Simulation summary

Compound; Space group; Case; experimental value; Theory; Remark; Result
cubic BaTiO₃; -; -2.4% biaxial strain in the (001) plane; unstrained BaTiO3 (Pm-3m): band gap = 3.41 eV (thermal gap from high-temperature equilibrium conductivity (above 600 C), conductivity minimum vs PO2); GW (G0W0@PBEsol); -; calculated minimum direct energy gap 3.322 eV
siderite (FeCO₃); R3̄c; -; -; PBE; not the ground state; magnetic moment 0.00 μB/atom
Zn3Se2Te; Imm2; -; -; SevenNet-l3i5 (machine-learned potential); -; bulk elastic modulus 52 GPa
HfSn₂SiO₈; Cmm2; -; -; PBEsol; -; bulk elastic modulus 221 GPa
Ga₃Al₃As₅Sb; P3m1; -1% biaxial strain in the (0001) plane; -; r2SCAN; -; calculated minimum direct energy gap 0.360 eV
Cd4SeTe3; R-3m; -; -; PW91; -; calculated E_gap 0.00 eV
RhCuAl₂; P4mm; -1% biaxial strain in the (001) plane; -; PET-MAD-S 1.6 (machine-learned potential); -; "strain energy 1.756 meV atom⁻¹; mean in-plane stress σ_∥ (positive = tensile) -2.070 GPa"
Ca₂Sc₂CAs₂; P6̄m2; +1.2% uniaxial strain along [0001]; -; PBEsol; -; strain averaged over the two transverse directions -0.392 %
SrZrO3; P4mm; -; SrZrO3 (Pnma): volume = 13.79 Å³/atom (diffraction); PBE; -; mean atomic volume 14.6 Å^3/atom
Y₂ZrO₅; C2/c; -; -; PBE; -; enthalpy of formation -3.57 eV atom⁻¹
KCeTiO₄; P4/nmm; -; -; MACE-MPA-0 (machine-learned potential); -; bulk elastic modulus 84 GPa
AgMnMo2O8; P2/c; -; -; PBE+U; -; maximum local spin moment 3.910 Bohr magnetons
GeSi7; P-43m; +2% uniaxial strain along [111]; -; GFN1-xTB (tight binding); -; "strain energy 3.702 meV atom⁻¹; σ_uniaxial (tensile > 0) 2.636 GPa"
LaLuO₃; P3̄m1; -; -; r2SCAN; doubtful: it includes the strain energy of another functional's geometry; enthalpy of formation -3.79 eV atom⁻¹
PbZnI₄; P3m1; on the lattice of PbCdI4; -; PBE+D3(BJ); -; "average nearest-neighbor distance 3.083 Å; average Zn-site bond length (6 nearest neighbors) 2.947 Å"
WP2; Cmc21; -; a = 3.164, c = 4.98 Å (orthorhombic Cmc2_1, powder X-ray diffraction, on the paper's own axes), density = 9.17 g/cm³ (MoP2 type); PBE; -; "a 3.187 Å; cell length b 11.22 Å; c-axis lattice parameter 5.003 Å; calculated density 9.129 g cm⁻³; average nearest-neighbor distance 2.278 Å; minimum first-shell coordination distance d_min of P 2.169 Å"